Simulation summary

At the MGGAC level, carborundum (Imm2, no. 44) (under 16 GPa pressure) shows a calculated bandgap energy of 0.6 eV. In experiments on SiC (6H, P63mc) at ambient pressure, the band gap is 2.86 eV (300 K). According to BEEF-vdW, MnP-type nickel monosilicide (-2% axial strain in the [001] direction) has a V/N of 12 A^3/atom. Experiment gives unstrained NiSi (Pnma) a volume of 12.15 Å³/atom (diffraction). At the r2SCAN+D3(BJ) level, KAlTe2 (C2/c, no. 15) shows an E_f of -0.9 eV per atom. According to OFR2, GeSb2Se4 (R-3m, no. 166) (under 1 GPa pressure) (remark: doubtful: the gap is so narrow that the bands may be crossed or inverted) has a calculated lowest direct band-gap energy E_dir of 0.102 eV. According to DFT (r2SCAN), Mg5SSe4 (Immm, no. 71) has a V/N of 20 A^3/atom. At the hybrid DFT (HSE06) level, NaKInGaF6 (F-43m, no. 216) (+1.5% shear, axes [001] and [110]) shows a calculated lowest direct band-gap energy E_dir of 5.256 eV, a strain energy of 0.152 meV atom⁻¹ and a shear stress of 0.220 GPa. At the DFT (PBEsol) level, ZrTi (P4/mmm) shows a bulk modulus B of 104 GPa. Measurements on ZrTi (alloy, P63/mmc) find a bulk modulus of 93.4 GPa (298 K, ultrasonic sound velocities). According to DFT (r2SCAN), Ti3NbRu4 (Pmmm, no. 47) has an electron-phonon mass enhancement parameter λ of 0.289 and a mean free path le of conduction electrons at room temperature of 17.32 nm. At the DFT (r2SCAN) level, ScCo2Sn (Fm-3m) (+1.5% biaxial strain in the (001) plane) shows a ρ of 7.781 g/cm³, a mean nearest-neighbour distance of 2.693 Å, a distance from scandium to the closest atom in its first coordination shell of 2.693 Å, a maximum distance from Sc to its first-shell neighbors of 2.693 Å and a lattice strain Δd/d0 of the (001) planes of -1.105 %. At the DFT (PBEsol) level, rocksalt hafnium(III) nitride (Fm-3m, no. 225) (+1.2% axial strain in the [111] direction) shows an electronic DOS in a window of about ±0.2 eV centered on the Fermi energy of 0.297 states/eV per atom, a Fermi-surface average of vF of 10.95 10⁵ m/s, a strain energy of 1.671 meV atom⁻¹ and a uniaxial tensile stress (negative in compression) of 4.040 GPa. At the DFT (PBEsol) level, Tl2HSeBr (P21/m, no. 11) shows an E_f of -0.4 eV per atom. At the DFT (r2SCAN) level, HfTiAsP (P63mc) shows an E_f of -1.3 eV per atom.